Computed values

We ran PBEsol on Zr4GeSb7 (Pm) (+1.6% (001) biaxial strain) and found that its volume is 23.3 Å^3/atom.
We ran rigid-ion Morse (force field) on a 2D form of ordered Sn0.5Ge0.5O2 (-0.8% uniaxial strain along the shortest lattice vector) (remark: without LO-TO splitting) and found that its ω_max(Γ) is 797 1/cm.
When Ta2ZrSi2Ge (Cmmm) (at 15 gigapascals) is calculated with r2SCAN, the average DOS within approximately ±0.2 eV of the Fermi level is 0.401 states/eV per atom.
We ran PBEsol on YLuO3 (P-3m1) (+1% biaxial strain in the (0001) plane) and found that its cell parameter a is 3.620 angstrom, its unit-cell parameter c is 11.29 angstrom, its D_calc is 8.085 g cm⁻³, its mean nearest-neighbour distance is 2.239 angstrom, its shortest Lu–neighbor distance in the first coordination shell is 2.160 angstrom and its maximum distance from Lu to its first-shell neighbors is 2.498 angstrom.
When Cd2STe (P3m1) (+1.5% biaxial strain in the (0001) plane) is calculated with Stillinger-Weber (force field), the lowest ω_opt(Γ) (< 0 if imaginary) is 71.76 1/cm.
We ran r2SCAN on AgNbO3 (Fd-3m) and found that its G_VRH is 60.09 GPa, its Hill Young's modulus E_H is 156.8 GPa, its stiffness matrix element C11 is 197.6 GPa, its stiffness matrix element C12 is 101.6 GPa and its stiffness matrix element C44 is 69.84 GPa.
Experiment gives SrO (Fm-3m) at ambient pressure a = 5.16 Å (powder, X-ray diffraction). Experiment gives SrO (rock-salt, Fm-3m) at ambient pressure a density of 5.1 g/cm³. When rock salt strontium oxide (Fm-3m) (at 5 gigapascals) is calculated with r2SCAN, the cell parameter a is 5.088 angstrom, the D_calc is 5.227 g cm⁻³, the mean nearest-neighbour distance is 2.544 angstrom, the shortest O–neighbor distance in the first coordination shell is 2.544 angstrom, the maximum distance from O to its first-shell neighbors is 2.544 angstrom and the volume change is -4.676 %.
In the lab, NiPS3 (C2/m) shows a = 5.812 Å (on the paper's own axes). We ran r2SCAN+rVV10 on NiPS3 (C2/m) (-0.5% biaxial strain in the (001) plane) and found that its cell parameter a is 5.770 angstrom, its b-axis lattice constant is 9.996 angstrom, its unit-cell parameter c is 6.630 angstrom, its D_calc is 3.373 g cm⁻³, its mean nearest-neighbour distance is 2.108 angstrom and its shortest P–neighbor distance in the first coordination shell is 2.026 angstrom.
When ScHF2 (P4/mmm) is calculated with r2SCAN, the calculated E_gap is 3.63 eV.
Experimentally, unstrained Te (trigonal, P3121) has a highest zone-centre phonon of 140 cm⁻¹ (300 K, Raman scattering). We ran LDA on trigonal tellurium (+1.5% (0001) biaxial strain) (remark: without LO-TO splitting) and found that its ω_max(Γ) is 126 1/cm.
Experimentally, MoAl5 (P6322) has a volume of 15.43 Å³/atom (diffraction). We ran r2SCAN on MoAl5 (P6322) and found that its volume is 15.1 Å^3/atom.
We ran PET-OMat-S (machine-learned potential) on ordered In0.375Al0.625N (Cm) and found that its volume is 12.5 Å^3/atom.
We ran r2SCAN on SnCdSi2O6 (C2/c) (under biaxial strain of +2.4% in the (001) plane, other dimensions fixed) and found that its mean nearest-neighbour distance is 1.758 angstrom, its shortest Cd–neighbor distance in the first coordination shell is 2.273 angstrom and its maximum distance from Cd to its first-shell neighbors is 2.515 angstrom.
When PtCo (P6_3/mmc) is calculated with PBEsol (remark: without LO-TO splitting), the ω_max(Γ) is 254 1/cm.
We ran PBEsol on B5P3As2 (R3m) (+3% [0001] uniaxial strain, lateral dimensions fixed) and found that its low-frequency dielectric constant is 9.8.
When tantalum nitride (P6_3/mmc) is calculated with PBEsol, the lowest ω_opt(Γ) (< 0 if imaginary) is 105.8 1/cm.